Calculations on Y$_{2}$TeS$_{2}$ (#71) with r²SCAN+rVV10 yield a B$_{0}$ of 52 GPa. Calculations on Zr$_{5}$Ru$_{19}$P$_{12}$ (#189) with r²SCAN yield a B$_{0}$ of 251 GPa. With r²SCAN+rVV10, we obtain for kieserite (MgSO$_{4}$·H$_{2}$O) a B$_{0}$ of 62 GPa. When MgSO4·H2O (C2/c) is measured, the bulk modulus is 48.1 GPa (high-pressure XRD). Calculations on AgHg$_{2}$GaS$_{4}$ (#121) with r²SCAN yield a B$_{0}$ of 63 GPa. Calculations on Y$_{3}$Ni$_{6}$Ga$_{2}$ (#229) with r²SCAN yield a B$_{0}$ of 112 GPa. With r²SCAN+rVV10, we obtain for LaGaSe2 (Pm) a B$_{0}$ of 65 GPa. Calculations on RbCuO (#139) with r²SCAN yield a B$_{0}$ of 31 GPa. With GGA-PBEsol, we obtain for Ti2GaN (P63/mmc) a B$_{0}$ of 172 GPa. As measured, it has a bulk modulus of 189 GPa (anvil cell compression). With r²SCAN, we obtain for Ir$_{2}$B$_{3}$ (#194) a B$_{0}$ of 301 GPa. Calculations on Ni3Rh13 (Amm2) with r²SCAN yield a B$_{0}$ of 243 GPa. Calculations on wolframite-type ScTaO4 (P2/c) with r²SCAN yield a B$_{0}$ of 190 GPa. With r²SCAN, we obtain for Fe2InO4 (C2/m) a B$_{0}$ of 171 GPa. With r²SCAN+rVV10, we obtain for Ca$_{3}$SbP (#221) a B$_{0}$ of 42 GPa. With r²SCAN, we obtain for chalcopyrite ZnGeP2 (I-42d) a B$_{0}$ of 84 GPa. Experimentally, it has a bulk modulus of 79 GPa (energy-dispersive x-ray diffraction in a diamond anvil cell). Calculations on Hf$_{2}$TiN$_{2}$ (#12) with r²SCAN yield a B$_{0}$ of 218 GPa. Calculations on Pr$_{3}$Re$_{2}$N$_{6}$ (#139) with r²SCAN yield a B$_{0}$ of 213 GPa.